[rev-vdW-DF2] Si2CGe in P3m1, (11-20) slab, d_slab = 7.0 Å: valence band maximum below the vacuum level = 4.88 eV
[GGA-PBEsol] ordered Mg0.5Cd0.5Te in P3m1, (11-20) slab, d_slab = 4.6 Å: valence band maximum below the vacuum level = 5.81 eV
[MACE-MPA-0+D3(BJ) (machine-learned potential)] thortveitite-type In2Si2O7, neutral antisite silicon on the indium sublattice (SiIn), vs. pure elements, 33 atoms/cell: defect formation energy = -1.08 eV
[r2SCAN+D3(BJ)] Hf2S2SeTe in P3m1, neutral Te interstitial, 24-atom cell: density of electronic states g(E) within roughly 0.4 eV on either side of the Fermi level = 0.143 states/eV per atom
[GGA-PBE] CdZn2Te3 in I-4m2, (100) surface, 6.6 Å film (remark: doubtful: it includes the strain energy of another functional's geometry): surface energy σ = 0.23 J m⁻²
[r²SCAN] LaSc3 in Pm-3m: mean atomic volume = 27.9 A^3/atom
[MACE-MPA-0 (machine-learned potential)] SnSi3 in P3m1: mean atomic volume = 24.0 A^3/atom
[HSE] In3PAs2 in I-4m2, (100) slab, d_slab = 4.3 Å: theoretical electronic band gap = 2.25 eV [expt.: bulk In3PAs2 (alloy, F-43m): band gap = 0.7 eV (0 K, transmission edge and photoluminescence)]
[GGA-PBE] ordered Hf0.5Ti0.5O2 in Pc: average distance d_avg from Hf to the 7 nearest atoms = 2.155 Å
[GGA-PBEsol] NaLaZr2O6 in Imm2, neutral antisite sodium on the lanthanum sublattice (NaLa), 40 atoms per supercell: total magnetic moment per cell = 1.973 μB, largest single-site spin moment (m_max) = 0.179 μB
[r²SCAN] Sn3GeTeS3Se4, 2D sheet (remark: doubtful: it includes the strain energy of another functional's geometry): E_mix (reference: Sn3GeS4Se4 and Sn3GeTe4Se4 sheets of the same type) = -7.856 meV/atom
[PET-OMat-S (machine-learned potential)] Ag4Al3InTe8 in C2: mean atomic volume = 32.3 A^3/atom
[r2SCAN+SOC] PtPdSi2 in Pmc21, (010) slab, d_slab = 18.0 Å: surface energy σ = 2.12 J m⁻²
[DFT-LDA] SrTe, slab cut parallel to the (110) plane, ~9 Å thick, outermost Sr replaced by Zn: valence band maximum below the vacuum level = 5.82 eV
[GGA-PBE] TiTaSi4 in P-1, nickel substitutional on silicon (NiSi) (next to 4 Si, 3 Ta and 1 Ti), 1-in-24 replacement: density of electronic states g(E) within roughly 0.4 eV on either side of the Fermi level = 0.335 states/eV per atom
[DFT-LDA] CdZnCl2Br2 in Cm: electron effective mass = 0.27 m_0
[DFT-LDA] fluorite-type LuH2 in Fm-3m, neutral C interstitial, 24-atom cell, H-rich (remark: doubtful: it includes the strain energy of another functional's geometry): defect formation energy = 1.35 eV
[PBE+D3] α-cristobalite SiO2, (100) slab, d_slab = 10.2 Å: valence band maximum below the vacuum level = 7.15 eV [expt.: SiO2 (amorphous): ionisation energy = 9.4 eV]
[r2SCAN+SOC] Mo6C5 in C2/m: density of electronic states g(E) within roughly 0.4 eV on either side of the Fermi level = 0.566 states/eV per atom
[GGA-PBE] ordered ZnS0.5Se0.5 in P-4m2, with -1% equibiaxial strain applied parallel to (001): lattice parameter a = 3.915 Å, unit-cell parameter c = 5.636 Å
[PET-OMat-S (machine-learned potential)] TaW2N3 in P-62m: incompressibility = 353 GPa
[r²SCAN] Cu3TeS3Cl in R3m, neutral missing tellurium atom (VTe), vs. pure elements, 32 atoms/cell: defect formation energy = 1.76 eV
[r2SCAN+rVV10] Mo4S2SeTe5 in Pm, neutral missing tellurium atom (VTe) (site 5 of 5), vs. pure elements, 24 atoms/cell (remark: doubtful: it includes the strain energy of another functional's geometry): defect formation energy = 2.77 eV
[GGA-PBEsol] Ge5Si7 in Cm, neutral Ge vacancy (site 5 of 5), 36-atom cell, Si-rich: defect formation energy = 2.72 eV
[optB88-vdW] WMoTe2S2 in P3m1: theoretical electronic band gap = 0.46 eV
[r²SCAN] HfMoCN in P3m1, (11-20) slab, d_slab = 7.5 Å: density of electronic states g(E) within roughly 0.2 eV on either side of the Fermi level = 0.513 states/eV per atom
[MACE-MPA-0+D3(BJ) (machine-learned potential)] Zr2PbSiO8 in I-4m2: mean atomic volume = 12.7 A^3/atom
[DFT-LDA] Y2ScAl5N8 in P1: ΔE_f = -1.83 eV/atom
[GGA-PBEsol] Au6CdZrSe6 in R3: mean atomic volume = 24.2 A^3/atom
[r²SCAN] ordered Ge0.5Si0.5C in P-4m2, indium substitutional on germanium (InGe), 1-in-8 replacement: ΔE_sub = 2.76 eV
[DFT-LDA] ScGaO3 in C2/m (remark: doubtful): directional harmonic mean hole mass ⟨1/m_h*⟩⁻¹ = 1.369 m_0
[r²SCAN] defect chalcopyrite HgGa2Se4 in I-4, neutral antisite selenium on the gallium sublattice (SeGa) (site 2 of 2), 35 atoms per supercell (remark: doubtful: the result may have an error that comes from the set-up or the analysis): largest single-site spin moment (m_max) = 0.243 μB